Compound & Symmetry & Case & expt. & Method & Remark & Result \\
\hline
chromic fluoride & R$\bar{3}$c & - & ordered moment = 3 μB (for Cr, 4.2 K) & revPBE & - & Cr spin moment 2.36 μ_B \\
Mg$_{2}$Cu & Fddd & - & formation enthalpy = -6.95 kcal/mol (298 K) & PBE+D3 & - & E$_{f}$ -0.10 eV atom⁻¹ \\
CsCl-type TmAu & Pm-3m & - & a = 3.516 Å (diffraction) & rev-vdW-DF2 & - & a-axis lattice constant 3.521 Å \\
RbTiO(AsO4) & Pna21 & - & - & HSE06+D3 & - & high-frequency dielectric constant ε$_{∞}$ 3.32 \\
CuSe$_{3}$Br & Pmna & - & volume = 24.80 Å³/atom (diffraction) & DFT-LDA & - & V/N 23.1 Å^3/atom \\
bütschliite K$_{2}$Ca(CO$_{3}$)$_{2}$ & - & - & - & r2SCAN+D3 & - & elastic stiffness c33 56.8 GPa; elastic stiffness c44 12.9 GPa; elastic stiffness c66 45.7 GPa \\
TlAsSe₂ & P2₁/c, No. 14 & - & - & HSE06 hybrid DFT & it relaxed far from the starting structure & calculated minimum vertical gap between the valence and conduction bands 1.82 eV \\
T′-phase neodymium copper oxide & - & - & - & HSEsol & - & E$_{f}$ -2.75 eV atom⁻¹ \\
EuMg$_{2}$Sb$_{2}$ & P$\bar{3}$m1 & - & volume = 29.49 Å³/atom (diffraction) & DFT (PBE) & - & V/N 29.7 Å^3/atom \\
CsYCdSe$_{3}$ & Cmcm & lattice parameters and atomic positions from r2SCAN+rVV10 & optical gap = 2.54 eV (for light along the 11.1 Å axis, at an unstated temperature, by optical absorption, on a single crystal) & LC-ωPBE & - & calculated energy gap 7.78 eV \\
stannite-type copper zinc tin selenide & - & - & Cu2ZnSnSe4 (I-4): formation enthalpy = -392 kJ/mol (calorimetry of direct synthesis from the elements) & HSEsol & - & E$_{f}$ -0.52 eV atom⁻¹ \\
dicalcium cuprate & Immm & - & - & r2SCAN+D4 & - & elastic stiffness c33 282 GPa; elastic stiffness c44 114 GPa; elastic stiffness c66 44.7 GPa \\
β-tungsten oxide (W$_{10}$O$_{29}$) & - & - & formation enthalpy = -16200 kJ/mol for W20O58 (monoclinic) & r2SCANh & - & E$_{f}$ -2.26 eV atom⁻¹ \\
Cs2HgSn3Se8 & P212121 & - & a = 7.92, b = 12.666, c = 18.538 Å (293 K, diffraction, on the paper's own axes) & AM05 & - & a-axis lattice constant 8.073 Å; unit-cell edge length b 13.568 Å; unit-cell parameter c 18.720 Å \\
B2 ZrIr & - & - & - & PBE0 & - & net magnetic moment μ 0.23 μB per atom \\
half-Heusler HfPdSn & F$\bar{4}$3m & - & a = 6.299 Å (diffraction) & SCAN & - & a-axis lattice constant 6.279 Å \\
zinc cobaltite & Fd$\bar{3}$m & - & - & PBE+D3 & - & E$_{f}$ -1.23 eV atom⁻¹ \\
K3YF6 & P21/c & - & - & optB86b-vdW & - & calculated minimum vertical gap between the valence and conduction bands 6.78 eV \\
monoclinic tungsten(IV) oxide & P2$_{1}$/c & - & - & B3LYP & - & calculated energy gap 0.24 eV \\
perovskite barium zirconium trisulfide & Pnma & lattice parameters and atomic positions from r2SCAN+rVV10 & band gap = 1.73 eV (perovskite, direct, UV-Vis and photoluminescence) & G0W0 and the Wannier-Mott model, for the lowest exciton, which may be dark or indirect & with the binding by the Wannier–Mott model & calculated optical energy gap 2.03 eV \\
ferroelectric lithium metaniobate & R3c & - & bulk modulus = 114.9 GPa (trigonal, single crystal, 293 K, Hill average of single-crystal constants, adiabatic, resonance) & r2SCAN+D4 & - & bulk modulus 120 GPa \\
hexagonal InGaO$_{3}$ & P6$_{3}$/mmc & at the r2SCAN geometry & InGaO3 (β-Ga2O3 type, C2/m): band gap = 3.3 eV (approximate) & evGW0 & - & calculated energy gap 3.85 eV \\
Pd$_{2}$ZrIn & Fm$\bar{3}$m & - & - & r2SCAN0 & - & V/N 17.6 Å^3/atom \\
antifluorite dilithium telluride & Fm$\bar{3}$m & - & a = 6.5 Å (fluorite, X-ray diffraction) & optB86b-vdW & - & a-axis lattice constant 6.490 Å \\